First-principles data

alpha-germanium(II) telluride by rev-vdW-DF2, Reuss's bound, as under hydrostatic pressure → compression modulus 34 GPa [experiment: bulk modulus = 38.7 GPa (rhombohedral, ceramic, 300 K, derived from ultrasonic sound velocities)]
SnHgTeO6 (space group P-31c, No. 163) by r2SCAN → principal component of the electric field gradient at the mercury site -1.75 ×10²¹ V/m², electric field gradient asymmetry η at the mercury nucleus 0.00, abs(CQ) for Hg 16.3 MHz, highest zero-field quadrupole resonance frequency of the Hg nuclei 8.17 MHz
GaIrMg2 (space group P63/mmc, No. 194) by r2SCAN → abs(CQ) for Ir 70.1 MHz, highest zero-field quadrupole resonance frequency of the Ir nuclei 35.1 MHz
Zr2Rh5Ir (space group Pbam), 193Ir Mössbauer spectrum by r2SCAN → QS(Ir) -1.37 mm/s, principal component of the electric field gradient at the iridium site -8.88 ×10²¹ V/m², electric field gradient asymmetry η at the iridium nucleus 0.03
lithium metaborate (space group I-42d, No. 122), germanium at the boron position (Ge_B), growth conditions giving the lowest defect formation energy by r2SCAN with HSE06 band edges → ΔHf (EF = E_VBM + Eg/2) 2.29 eV
Nb4AuTe8 (space group R-3m, No. 166) by r2SCAN+rVV10 → principal component of the electric field gradient at the gold site -1.60 ×10²¹ V/m², electric field gradient asymmetry η at the gold nucleus 0.00, abs(CQ) for Au 21.2 MHz, highest zero-field quadrupole resonance frequency of the Au nuclei 10.6 MHz
Zn2AuLa (space group Amm2, No. 38) by r2SCAN → principal component of the electric field gradient at the gold site 12.1 ×10²¹ V/m², electric field gradient asymmetry η at the gold nucleus 0.21, abs(CQ) for Au 160 MHz, highest zero-field quadrupole resonance frequency of the Au nuclei 80.8 MHz
AlCa3N3 (space group P21/c, No. 14), hole-type charge carriers by HSE06 with spin–orbit coupling → maximum power factor per unit relaxation time (PF/τ) at 300 K 14 ×10¹⁰ W/(m K² s), maximum power factor per unit relaxation time (PF/τ) at 600 K 16 ×10¹⁰ W/(m K² s), maximum power factor per unit relaxation time (PF/τ) at 900 K 16 ×10¹⁰ W/(m K² s)
GaZnTi2 (space group P4/mmm, No. 123) by r2SCAN → elastic stiffness constant C33 197 GPa
Tm3B5O12 (space group Pmna, No. 53), carbon at the oxygen position (C_O), 4g site at (0.25, 0.34, 0.25) by r2SCAN with HSE06 band edges (remark: further charges may be stable) → zero-phonon line energy E_ZPL for capture of an electron by the defect with charge +1 4.47 eV, relaxation energy E_rel (electron capture, initial charge +1) 2.23 eV, average phonon energy ⟨ħω⟩ for electron trapping at a defect of charge +1 64 meV, lower bound on the HR factor for electron capture at charge +1 34.8, classical electron capture barrier ΔEb (initial charge +1) 0.56 eV, emission maximum assuming radiative electron capture by a center of charge +1 2.24 eV
ZnAuLa2 (space group Pmma, No. 51), 197Au Mössbauer spectrum by r2SCAN → QS(Au) -0.50 mm/s, principal component of the electric field gradient at the gold site -4.60 ×10²¹ V/m², electric field gradient asymmetry η at the gold nucleus 0.33
GaIrZr4 (space group I422, No. 97) by r2SCAN → abs(CQ) for Ir 81.3 MHz, highest zero-field quadrupole resonance frequency of the Ir nuclei 40.7 MHz
SnLi2S3 (space group C2/c, No. 15) by r2SCAN with spin–orbit coupling → second-largest eigenvalue of the σ/τ tensor at zero doping and 900 K 0.00020 ×10¹⁸ per Ω m s, σ3/τ (undoped, 900 K) 0.00017 ×10¹⁸ per Ω m s
Pm-3m KMgF3 (110) on I4/mmm Bi2O2Te (103) by r2SCAN+rVV10 with HSE06 band edges → conduction band offset (KMgF3 relative to Bi2O2Te) 4.14 eV
GaNiS2 (space group P-4m2, No. 115) by r2SCAN with spin–orbit coupling → MAE density 0.55 MJ/m³, magnetic anisotropy ΔE 0.25 meV per magnetic atom
Bi6GeTe10 (space group R-3m, No. 166), hole-type charge carriers by r2SCAN with spin–orbit coupling (remark: The undoped crystal's own electrons and holes change the coefficient by 10 μV/K or more up to 10¹⁹ per cm³ at 300 K, up to 10²⁰ at 600 K and up to 10²⁰ at 900 K, and the second set's often at heavier doping and lower temperature too. Those values, of which some even have their sign reversed, hang on the gap, and on giving electrons and holes the same relaxation time. r2SCAN usually makes a gap too narrow. HSE06 gives these bands a gap of 0.02 eV) → maximum power factor per unit relaxation time (PF/τ) at 300 K 13 ×10¹⁰ W/(m K² s)
HgBa2Li3Sb4 (space group P-4m2, No. 115) by r2SCAN+rVV10 → principal component of the electric field gradient at the mercury site -0.31 ×10²¹ V/m², electric field gradient asymmetry η at the mercury nucleus 0.00
Cd3O2S (space group Cc, No. 9), manganese at the cadmium position (Mn_Cd), 4a site at x = 0.06, y = 0.23, z = 0.51, growth conditions giving the lowest defect formation energy by r2SCAN with HSE06 band edges → defect formation energy at the valence band maximum (q = +3) -1.38 eV, defect formation energy at the valence band maximum (q = +2) -1.10 eV, defect formation energy at the valence band maximum (q = +1) -0.55 eV, defect formation energy at the valence band maximum (q = 0) 0.46 eV
AlGaPt2La (space group P4/nmm, No. 129) by r2SCAN → lowest volume plasmon energy Ep 12.49 eV
AuNb6Ti (space group Amm2, No. 38) by r2SCAN → abs(CQ) for Au 341 MHz, highest zero-field quadrupole resonance frequency of the Au nuclei 171 MHz
Sr3SbN (space group P63/mmc, No. 194), conduction electrons by HSE06 with spin–orbit coupling → maximum power factor per unit relaxation time (PF/τ) at 300 K 10 ×10¹⁰ W/(m K² s), maximum power factor per unit relaxation time (PF/τ) at 600 K 25 ×10¹⁰ W/(m K² s), maximum power factor per unit relaxation time (PF/τ) at 900 K 39 ×10¹⁰ W/(m K² s)
ZrSeS/Bi2Te3 heterobilayer by HSE06 with a spin-orbit shift → theoretical bandgap of Bi2Te3 0.439 eV, theoretical bandgap of ZrSeS 1.376 eV
LaMgIrGe2 (space group I-4m2) by r2SCAN → principal component of the electric field gradient at the iridium site -2.15 ×10²¹ V/m², electric field gradient asymmetry η at the iridium nucleus 0.00, abs(CQ) for Ir 42.4 MHz, highest zero-field quadrupole resonance frequency of the Ir nuclei 21.2 MHz
Zr6IrZn (space group R-3) by r2SCAN → principal component of the electric field gradient at the iridium site 5.07 ×10²¹ V/m², electric field gradient asymmetry η at the iridium nucleus 0.00